Computed values

Formula  Space group  Case  Theory  Result  measured
Li₂Au₃Sn  P3̄m1  pair: Li Sn  a learned potential, in random cells that it relaxed and DFT didn't  ordering energy by a learned potential, in cells that it relaxed and DFT didn't 37 meV per atom  -
LuCuTe2  P3m1  temperature: 600, bands: hse06, carriers: electrons, doping: 20  AMSET (r2SCAN's bands fitted to HSE06's, with spin-orbit coupling)  share of polar phonons in the pure crystal's scattering of electrons at 600 K 91 %; rate at which polar phonons scatter electrons in the pure crystal at 600 K 120.3 per ps; Seebeck coefficient with 10²⁰ electrons per cm³ at 600 K by AMSET -313 μV/K  -
CsRh₂S₂  I4/mmm  -  DFT-r2SCAN  root-mean-square Fermi velocity 4.07 10⁵ m/s; ratio of the middle to the lowest plasma frequency 2.5  -
LaAlSi₂  P3̄m1  -  phonons alone in r2SCAN, at 300 K  mean free path of electrons at 300 K in r2SCAN 9.1 nm  -
BiO₂  Fm3̄m  -  r2SCAN, from the Fermi surface  mean plasma frequency 3.49 eV  -
BaAgO₂  P4/mmm  -  DFT-r2SCAN  density 6.87 g/cm³; energy above competing phases -16 meV/atom; cohesive energy 4.27 eV/atom; states at Fermi level 0.15 per eV per atom  -
BeV2O6  C222  -  DFT-PBE  density 3.07 g/cm³; energy above competing phases 28 meV/atom; cohesive energy 6.07 eV/atom  -
Nb₂MoSn  P4₂/mmc  -  DFT-r2SCAN  density 9.32 g/cm³; energy above competing phases -17 meV/atom; cohesive energy 5.63 eV/atom; states at Fermi level 0.46 per eV per atom  -
TiNF  Pbcm  -  r2SCAN+rVV10  calculated band gap 1.37 eV  -
Cu₂MoTe₄  I4̄2m  -  r2SCAN+rVV10  energy of formation -0.12 eV/atom  -
1T-TaTe₂  P3̄m1  -  r2SCAN+rVV10, from the Fermi surface  mean plasma frequency 4.04 eV  TaTe2 (C2/m): plasma energy = 2.83 eV (in the basal plane, 300 K, ab-plane reflectance)
Na₂Pt₂B  Pbam  -  DFT-r2SCAN  energy of formation -0.44 eV/atom  -
monoclinic K₂TeCl₆  -  -  DFT-HSE06  calculated band gap 3.42 eV  -
ErOCl  R-3m  -  r2SCAN+rVV10  density 6.55 g/cm³; energy above competing phases -113 meV/atom  -
RbBiS2  C2/c  -  DFT-r2SCAN  net moment 0.00 μB/atom  -
silicane (SiH)  P-3m1  -  DFT-r2SCAN  net moment 0.00 μB/atom  -
CsAlTiO₄  Imm2  -  DFT-r2SCAN  density 3.50 g/cm³; energy above competing phases 13 meV/atom; cohesive energy 5.96 eV/atom  -
Pd₂Si  P6̄2m  -  DFT-r2SCAN  density 9.45 g/cm³; energy above competing phases -102 meV/atom; cohesive energy 4.97 eV/atom; states at Fermi level 0.19 per eV per atom  density = 9.59 g/cm³
ordered K₀.₇₅Li₀.₂₅I  R3m  -  r2SCAN+rVV10  largest coupling of a longitudinal thickness vibration 1.7 %; largest longitudinal piezoelectric strain coefficient 8.1 pC/N; largest longitudinal piezoelectric stress coefficient 0.14 C/m²; largest longitudinal piezoelectric voltage coefficient 188.9 mV m/N; hydrostatic piezoelectric coefficient 7.3 pC/N; largest piezoelectric shear coefficient 15.7 pC/N  -
TiMoH4  P4/mmm  -  DFT-r2SCAN  volume 7.1 Å³/atom  -
Li2PtGa  P42/mmc  -  DFT-r2SCAN  net moment 0.00 μB/atom  -
Li₃IBr₂  Cmc2₁  -  DFT-r2SCAN  energy of formation -1.62 eV/atom  -
B2 ZrRu  Pm3̄m  -  DFT-r2SCAN  mean absorption of a small sphere in water from 700 to 1350 nm 4.6 μm² per μm³; mean absorption of a small sphere in water from 400 to 700 nm 10.2 μm² per μm³  -
PbIBr  Pnma  -  r2SCAN+rVV10  calculated least direct gap 3.23 eV  -
RaSrAs₂  P6̄2m  start: r²SCAN  G₀W₀@r2SCAN  least direct gap by G0W0 from r2SCAN 1.35 eV; excess of the least direct gap over the band gap by G0W0 from r2SCAN 0.18 eV  -
2H-NbS2  P63/mmc  no spin  DFT-r2SCAN  calculated band gap 0.00 eV  NbS2 (P63/mmc): band gap = 0 eV (a metal, no gap)
L-SbOF  -  -  r2SCAN+rVV10  energy above competing phases -9 meV/atom  -
MgPtH  P4/mmm  -  DFT-PBEsol  net moment 0.00 μB/atom  -
rock-salt ZrH  Fm-3m  -  DFT-r2SCAN  density 6.33 g/cm³; energy above competing phases 126 meV/atom; cohesive energy 4.37 eV/atom; states at Fermi level 0.78 per eV per atom  -
NaZnScSe₃  Pnma  -  DFT-HSE06  calculated least direct gap 2.49 eV  -
LaBN  Cmcm  -  DFT-r2SCAN  calculated band gap 0.00 eV  -
holmium orthoferrite (HoFeO₃)  -  element: O  harmonic phonons (r2SCAN, with PBEsol+U's Born charges)  root-mean-square displacement of O along one axis at 0 K by r2SCAN 0.0544 Å; root-mean-square displacement of O along one axis at 298 K by r2SCAN 0.075 Å  -